Computed values

At the PET-OMAD-S (machine-learned potential) level, CoNiSi4 (space group R-3m) ((11-20)-plane biaxial strain: -2.4%) shows a volume of 12 Å³/atom. At the GFN1-xTB (tight binding) level, Cu3BrI2 (space group Cm) (ordered, space group Cm) shows a volume of 28 Å³/atom. According to LDA, NaCuSe (space group P4/nmm) (-1% uniaxial strain along [110]) (remark: without LO-TO splitting) has a top optical phonon of 211 cm-1. According to PBE, a 2D form of MnP2GeSe6 has an electron affinity of 4.4 eV. According to r2SCAN, Sc2TiFeO6 (space group Amm2) has a largest spin moment on one atom of 3.547 μB. At the MACE-MPA-0 (machine-learned potential) level, ordered InAs0.5Sb0.5 (space group P-4m2) shows a volume of 33 Å³/atom. According to PET-OMAD-S (machine-learned potential), C3Si2 (space group R3m) ((0001)-plane biaxial strain: +0.5%) has a volume of 10 Å³/atom. According to HSE06@PBE, ordered HfS1.5Se0.5 (space group P-3m1) has a calculated smallest direct gap of 2.328 eV. According to vdW-DF2, Ni4Pd (space group Immm) has a density of states within about 0.2 eV of the Fermi level of 1.657 states/eV per atom, a spin polarisation near the Fermi level of -81.16 % and a largest spin moment on one atom of 0.668 μB. At the LDA level, MnAs (space group P63/mmc) shows a volume of 14 Å³/atom. Measurements on MnAs (Pnma) find a volume of 16.73 Å³/atom (diffraction). According to HSE06@PBE, Hf3ZrO8 (space group Pmm2) (-0.8% biaxial strain in the (100) plane) has a calculated band gap of 6.4 eV. According to PBE+D3(BJ), wurtzite CdSe (space group P63mc) has a volume of 29 Å³/atom. In the lab, CdSe (P63mc) shows a volume of 28.05 Å³/atom (diffraction). At the EAM (force field) level, B2 nickel monoaluminide (uniaxial strain ε = +2.4% along [001]) shows a volume of 11 Å³/atom. In the lab, unstrained NiAl (Pm-3m) shows a volume of 11.96 Å³/atom (diffraction). According to r2SCAN, Hf4Ti3N7 (space group C2/m) has an energy of formation of -2.0 eV/atom. At the GFN1-xTB (tight binding) level, ordered Ge0.25Si0.75 (space group R3m) ((0001)-plane biaxial strain: -1.5%) (remark: without LO-TO splitting) shows a top optical phonon of 465 cm-1. Measurements on Ge0.25Si0.75 (diamond-type random alloy, Fd-3m) find a highest zone-centre phonon of 502 cm⁻¹ (film, 300 K, Raman scattering). According to PBE+D2, CrSBr (space group Pmmn) has a net moment of 1.0 μB/atom. In experiments on it, the saturation moment per atom is 0.9167 μB (orthorhombic layered van der Waals, single crystal, in a saturating field, magnetization). According to PBEsol, Mo3Ag (space group P2/m) has an energy of formation of 0.4 eV/atom. At the HSE06@PBE level, SnMgO2 (space group P4mm) shows a calculated smallest direct gap of 2.944 eV. At the LDA level, Y2CdSe4 (space group P3m1) (at 1.5 GPa) (remark: without LO-TO splitting) shows a top optical phonon of 331 cm-1. At the rSCAN level, ZnCdIn4O8 (space group F-43m) shows a calculated band gap of 1.7 eV. At the r2SCAN level, delafossite InAgO2 (space group R-3m) (remark: doubtful) shows a hole mass (harmonic mean over directions) of 1.200 m_e. According to LDA, IrCu6Al (space group R-3m) has a density of states within about 0.2 eV of the Fermi level of 0.497 states/eV per atom. According to PET-MAD-S 1.6+D3(BJ) (machine-learned potential), ordered In0.5Ga0.5S0.5Te0.25Se0.25 (space group P3) has a volume of 27 Å³/atom. At the WC level, ordered Hf1.5Zr0.5CN (space group I4/mmm) ((001)-plane biaxial strain: -2.25%) shows a density of states within about 0.2 eV of the Fermi level of 0.220 states/eV per atom.